- Ta₅Au (C2/m): DFT-r2SCAN density of states N(E) averaged over approximately E_F ± 0.2 eV 0.753 states/eV per atom
- Fe₃Pt₂Ni₅ (P3m1): EAM (force field) volume per atom 11.7 Å^3/atom
- La₂CoRu₂Ni (C2/m): DFT-PBEsol density of states N(E) averaged over approximately E_F ± 0.2 eV 0.799 states/eV per atom, near-E_F spin polarization -10.72 %, maximum local spin moment 0.893 Bohr magnetons
- CuC₂N₃ (Pnma), under biaxial strain of -1% in the (001) plane: DFT-HSE06 (remark: doubtful: it relaxed to a cell whose proportions differ from the given one's by over 8%) computed smallest direct gap 4.701 eV, strain energy per atom 0.896 meV/atom, direction-averaged in-plane stress σ_ip (positive for tension) -0.294 GPa
- CrTe₂ (Pnnm), under biaxial strain of -0.5% in the (001) plane: OFR2 (remark: not the ground state) net magnetization 0.00 μB per atom; vs expt.: unstrained CrTe2 (P-3m1): saturation moment per atom 0.7 μB (magnetisation)
- NaCl₃ (R3̄m), uniaxial strain ε = +0.5% along [11̄00]: DFT-PBEsol computed smallest direct gap 2.453 eV
- ScN (P-6m2): MS2 volume per atom 11.7 Å^3/atom; vs expt.: ScN (Fm-3m): volume 10.94 Å³/atom (diffraction)
- LiPd₂ (Fd3̄m): DFT (LDA) (remark: without LO-TO splitting) maximum zone-center phonon frequency (no LO-TO splitting) 354 1/cm
- Ni₃AgIn₄ (Im3̄m): PET-OMAD-S (machine-learned potential) volume per atom 16.0 Å^3/atom
- PrAgAl₃ (I4mm): PBEsol+U (remark: doubtful: the cell isn't fully relaxed) net magnetization 0.39 μB per atom
- PbSnMgTe₃ (Imm2), under biaxial strain of +2% in the (100) plane: DFT-r2SCAN strain energy per atom 6.185 meV/atom, direction-averaged in-plane stress σ_ip (positive for tension) 1.541 GPa
- Mg₂InSbO₆ (R3): SevenNet-0+D3(BJ) (machine-learned potential) lowest Γ-point phonon frequency excluding acoustic modes (imaginary reported as negative) 157.0 1/cm
- CsYHgSe3 (Cmcm): DFT-HSE06 lattice constant a 4.275 angstrom, unit cell dimension b 16.27 angstrom, cell parameter along the c axis 11.10 angstrom, ρ 5.673 g cm⁻³, average nearest-neighbor distance 2.851 angstrom, minimum distance from Cs to its nearest neighbors 3.683 angstrom; vs expt.: a = 4.223, b = 15.839, c = 10.997 Å (153 K, diffraction, on the paper's own axes), density 5.954 g/cm³ (orthorhombic, single crystal, 153 K, calculated from X-ray cell)
- BiInO3 (Pna21), -1.6% uniaxial strain along [010]: DFT-r2SCAN distance from O to its farthest first-shell neighbor 2.526 angstrom, average transverse strain 0.541 %
- LaZnAl₂Si (I4mm): DFT-PBEsol volume per atom 19.0 Å^3/atom
- Sr4OSe3 (P4/mmm): DFT-r2SCAN volume per atom 28.0 Å^3/atom